First-principles data

crystal  space group  system  theory  remark  result  experiment
La2Zr2GeO9  C2/m  -  PBEsol  -  calculated largest energy gap near the Fermi level 3.802 eV; calculated energy of the lowest unoccupied state relative to the highest occupied state 3.802 eV  -
O1-nickel dioxide  -  Bi_Ni, 1/9 substitution  HSE06+D3(BJ)  -  calculated largest energy gap near the Fermi level 1.792 eV; calculated energy of the lowest unoccupied state relative to the highest occupied state 0.000 eV  -
M-type lutetium tantalate  -  -  DD-RSH-CAM  -  calculated largest energy gap near the Fermi level 6.936 eV; calculated energy of the lowest unoccupied state relative to the highest occupied state 6.936 eV  -
ordered Ga0.375Al0.625As  Pmm2  -  r²SCAN+D3(BJ)  -  calculated largest energy gap near the Fermi level 1.755 eV; calculated energy of the lowest unoccupied state relative to the highest occupied state 1.755 eV  -
Cd3Zn3S4Te2  Cm  -  HISS+SOC  -  calculated largest energy gap near the Fermi level 1.478 eV; calculated energy of the lowest unoccupied state relative to the highest occupied state 1.478 eV  -
trirutile zinc tantalate  -  C_O (site 1 of 2), 1/24 substitution  HISS  -  calculated largest energy gap near the Fermi level 2.794 eV; calculated energy of the lowest unoccupied state relative to the highest occupied state 2.794 eV; total spin magnetic moment of the cell 2 μ_B; largest single-site spin moment (m_max) 1.064 μ_B  undoped ZnTa2O6 (Pbcn): band gap 4.36 eV
Cs4HClBr2  P2/m  I substituting for Br (site 2 of 2), 1 in 8  r²SCAN+D4  -  calculated largest energy gap near the Fermi level 3.701 eV; calculated energy of the lowest unoccupied state relative to the highest occupied state 3.701 eV  -
HfPtS4  P-3m1  neutral S vacancy (next to 3 Hf), 24-atom cell  r²SCAN+D3(BJ)  doubtful: the moment doesn't fit the electron count, so bands are partly filled on this k-mesh  calculated largest energy gap near the Fermi level 0.288 eV; calculated energy of the lowest unoccupied state relative to the highest occupied state 0.000 eV  -
CdZnS2  P-4m2  -  DD-RSH-CAM  -  calculated largest energy gap near the Fermi level 3.081 eV; calculated energy of the lowest unoccupied state relative to the highest occupied state 3.081 eV  -
GaAl2PAs2  P3m1  Zn substituting for Ga (next to 1 As and 3 P), 1 in 8  r²SCAN  -  calculated largest energy gap near the Fermi level 1.645 eV; calculated energy of the lowest unoccupied state relative to the highest occupied state 0.000 eV  -
Pb4Cd3S5Te2  P1  -  LDA  -  calculated largest energy gap near the Fermi level 0.562 eV; calculated energy of the lowest unoccupied state relative to the highest occupied state 0.562 eV  -
wolframite-type gallium tantalate  -  Na_Ta, 1/8 substitution  HISS  -  calculated largest energy gap near the Fermi level 2.212 eV; calculated energy of the lowest unoccupied state relative to the highest occupied state 0.033 eV; total spin magnetic moment of the cell 4 μ_B; largest single-site spin moment (m_max) 0.824 μ_B  undoped GaTaO4 (P2/c): band gap 4.61 eV (powder, diffuse reflectance)
PbCd2STe2  P3m1  -  PBEsol+D3  -  calculated largest energy gap near the Fermi level 0.790 eV; calculated energy of the lowest unoccupied state relative to the highest occupied state 0.790 eV  -
tricalcium uranate  R-3  -  LDA+U  -  calculated largest energy gap near the Fermi level 3.411 eV; calculated energy of the lowest unoccupied state relative to the highest occupied state 3.411 eV  -
LiAgAl2Se4  I-4  -  DD-PBE0  -  calculated largest energy gap near the Fermi level 3.366 eV; calculated energy of the lowest unoccupied state relative to the highest occupied state 3.366 eV  -
LiNbIrAl  F-43m  neutral Li_Ir, 32-atom supercell  HSE06  -  calculated largest energy gap near the Fermi level 0.396 eV; calculated energy of the lowest unoccupied state relative to the highest occupied state 0.000 eV  -
MgP2  Cmce  Pb substituting for P (3-fold site), 1 in 48  RS-DDH  -  calculated largest energy gap near the Fermi level 0.482 eV; calculated energy of the lowest unoccupied state relative to the highest occupied state 0.482 eV; total spin magnetic moment of the cell 1 μ_B; largest single-site spin moment (m_max) 0.175 μ_B  -
CdSn3O4  P21/m  neutral Sn_Cd, 32-atom supercell  Hartree-Fock+SOC  -  calculated largest energy gap near the Fermi level 5.255 eV; calculated energy of the lowest unoccupied state relative to the highest occupied state 5.255 eV  -
SnGeSi2O8  P-4  neutral Va_Sn, 48-atom supercell  HSE06  -  calculated largest energy gap near the Fermi level 4.175 eV; calculated energy of the lowest unoccupied state relative to the highest occupied state 4.175 eV  -
ZnSnSiO5  Amm2  neutral Va_Sn, 48-atom supercell  HSE06  doubtful  calculated largest energy gap near the Fermi level 1.235 eV; calculated energy of the lowest unoccupied state relative to the highest occupied state 0.000 eV; total spin magnetic moment of the cell 2 μ_B; largest single-site spin moment (m_max) 0.607 μ_B  -
phosphorus  Amm2  Se_P (site 4 of 4), 1/24 substitution  HSE06+D3(BJ)  -  calculated largest energy gap near the Fermi level 0.314 eV; calculated energy of the lowest unoccupied state relative to the highest occupied state 0.000 eV  undoped P (black phosphorus): band gap 0.3 eV (multilayer)
Pb8Sn2Se5Te5  P1  Sb substituting for Te (site 2 of 5), 1 in 10  HSE06  -  calculated largest energy gap near the Fermi level 0.390 eV; calculated energy of the lowest unoccupied state relative to the highest occupied state 0.000 eV  -
LaZnSbO  R-3m  neutral Va_Zn, 32-atom supercell  HSE06  -  calculated largest energy gap near the Fermi level 0.666 eV; calculated energy of the lowest unoccupied state relative to the highest occupied state 0.000 eV  -
Ba2LaRuO6  P-1  Sr_Ba, 1/6 substitution  r²SCAN  not the ground state  calculated largest energy gap near the Fermi level 1.000 eV; calculated energy of the lowest unoccupied state relative to the highest occupied state 1.000 eV  -